Computed values

Cs2CeI6 (space group Fm-3m) / MS-B86bl / calculated smallest direct gap 1.000 eV
triclinic C8H6N2O2S4 (space group P-1), pressurized to 6 GPa / r²SCANh / calculated band gap 1.2 eV
tetragonal ZrCdAl2 (space group P4/mmm), in the unit cell of ZrGaAl2 / vdW-DF2 / elastic constant C13 60.03 GPa / elastic constant C33 185.5 GPa / elastic constant C44 59.40 GPa / Poisson's ratio (Hill average) 0.256 / longitudinal speed of sound in a polycrystal 5.881 km/s / transverse speed of sound in a polycrystal 3.366 km/s
Nb4O5 (space group P42/nmc), +1.2% biaxial strain in the (100) plane / vdW-DF-cx / density of states within about 0.4 eV of the Fermi level 0.345 states/eV per atom
trigonal Ti3MoPd2 (space group P-3m1) / PBEsol / volume 15 Å³/atom
orthorhombic As2Te3 (space group Pnma) / r²SCAN+D3(BJ) / electron effective mass 0.18 m_e [lab value: As2Te3 (C2/m): electron mass = 0.36 m_e (300 K)]
Ag5PO4F2 (space group Amm2), +3% uniaxial strain along [100] / r²SCAN / energy relative to the unstrained cell 2.358 meV/atom / uniaxial stress, positive in tension 1.777 GPa
tetragonal Pd8Ge (space group I4/mmm) / HSE06 / formation energy -0.3 eV/atom
monoclinic V3GaO8 (space group Cm), alternating spin-up and spin-down (010) planes / GAM (remark: doubtful: it includes the strain energy of another functional's geometry) / energy relative to the ferromagnetic start 10.52 meV per V atom
monoclinic Hf2PtS2Se4 (space group Cm) / r²SCAN+D3(BJ) / electron effective mass 1.48 m_e
triclinic PdGaCl6 (space group P-1) / PET-OMAD-S (machine-learned potential) / volume 21 Å³/atom
tetragonal Mn6GaSn (space group P4/mmm) / HSE06 (remark: not the ground state) / calculated band gap 0.0 eV
orthorhombic MoO3 (space group Cmcm) / rVV10 / volume 13 Å³/atom [lab value: MoO3 (Pnma): volume = 12.69 Å³/atom (diffraction)]
FeCoCd (space group P3m1) / PBEsol / density 9.321 g/cm³ / mean distance to the nearest neighbour 2.541 Å / lattice constant a 4.215 Å / lattice constant c 5.262 Å / mean distance from the Cd site to its 14 nearest neighbours 2.777 Å
orthorhombic Au4InSb3 (space group Cmmm) / SCAN (remark: doubtful: it includes the strain energy of another functional's geometry) / formation energy -0.2 eV/atom
tetragonal Ru2CoNiAl4 (space group P4mm) / LDA / volume 12 Å³/atom